Computed values

Compound, Symmetry, Functional, Remark, Result, measured
corundum-type Nb2Co4O9, -, GGA-PBEsol, -, unit-cell parameter a 5.000 Å; length of lattice vector c 14.139 Å, "a = 5.168, c = 14.127 Å (corundum-type trigonal, 300 K, X-ray powder diffraction)"
MnBr2, P-3m1, RPBE, -, unit-cell parameter a 3.958 Å; length of lattice vector c 7.859 Å, a = 3.869 Å (CdI2 type)
double perovskite FeNaCs2Cl6, Fm-3m, vdW-DF3-opt2, -, formation energy -1.71 eV atom⁻¹, -
sphalerite-type CuF, -, vdW-DF2, -, formation energy -1.16 eV atom⁻¹, -
orthorhombic GeS, Pnma, HSE06+D3, D3 may have made this false, calculated band-gap energy 1.77 eV, "band gap = 1.59 eV (single crystal, room-temperature absorption)"
alpha-Dy, -, revTPSS, -, unit-cell parameter a 3.561 Å; length of lattice vector c 5.554 Å, "a = 3.591, c = 5.65 Å (hcp (α), 297 K)"
spinel Cr2ZnS4, Fd-3m, r²SCAN, -, incompressibility 96 GPa, "bulk modulus = 96 GPa (300 K, synchrotron powder XRD in a diamond anvil cell with helium)"
Li3BO3, P21/c, LDA, -, formation energy -2.52 eV atom⁻¹, -